DFT results

We ran PET-OMat-S (machine-learned potential) on InAl3N4 in P3m1 (-3.6% uniaxial strain along [0001], other dimensions held) (remark: without LO-TO splitting) and found that its highest zone-center phonon is 833 cm⁻¹. When SrFCl in F-43m is calculated with LDA (remark: without LO-TO splitting), the highest zone-center phonon is 245 cm⁻¹. We ran PET-OMAD-S (machine-learned potential) on CuGaS2 in P3m1 (remark: without LO-TO splitting) and found that its highest zone-center phonon is 381 cm⁻¹. Measurements on CuGaS2 (chalcopyrite, I-42d) find a highest zone-centre phonon of 372 cm⁻¹ (Raman spectroscopy). We ran PET-OMat-S (machine-learned potential) on zinc manganese nickel oxide (ZnMnNiO4) in Imma (remark: without LO-TO splitting) and found that its highest zone-center phonon is 640 cm⁻¹. When gallium aluminum phosphide (GaAlP2) in P3m1 (at a pressure of 8 GPa) is calculated with GFN1-xTB (tight binding) (remark: without LO-TO splitting), the highest zone-center phonon is 458 cm⁻¹. We ran Vashishta (force field) on zinc-blende indium monophosphide (+1% [111] uniaxial strain) (remark: without LO-TO splitting) and found that its highest zone-center phonon is 318 cm⁻¹. Measurements on unstrained InP (zinc blende (B3), F-43m) find a highest zone-centre phonon of 306.9 cm⁻¹ (confocal micro-Raman). We ran revPBE on Mg2SSe in P-4m2 (remark: without LO-TO splitting) and found that its highest zone-center phonon is 320 cm⁻¹. When the W-Re compound W3Re in Immm (+1.5% [001] uniaxial strain) is calculated with MACE-MPA-0 (machine-learned potential) (remark: without LO-TO splitting), the highest zone-center phonon is 178 cm⁻¹.